| Crystal | Symmetry | Method | Result | measured |
|---|---|---|---|---|
| BaCa3Pt | I4mm, #107 | r2SCAN+rVV10 | elastic constant C11 51.8 GPa; elastic constant C12 13.6 GPa; elastic constant C13 9.3 GPa; elastic constant C33 27.1 GPa; elastic constant C44 10.1 GPa; elastic constant C66 12.9 GPa | - |
| Ca5PbBr12 | C2/m, #12 | r2SCAN+rVV10 | valence-band density-of-states effective mass 3.9 m₀; 300 K effective density of valence-band states N_V 1.9e+20 cm⁻³; VB1–VB2 splitting 0.26 eV | - |
| CaFe3Si2O8(OH) | P2_1/c, #14 | r2SCAN+U | volume per atom 10.5 A^3/atom | volume = 10.42 Å³/atom (138 K, diffraction) |
| CaCuScSe3 | P2_1/m, #11 | DFT-r2SCAN | electron effective mass along b 0.35 m₀; electron m* at 2° relative to the a axis 0.46 m₀; electron m* at 2° relative to the a–b plane normal 11 m₀ | - |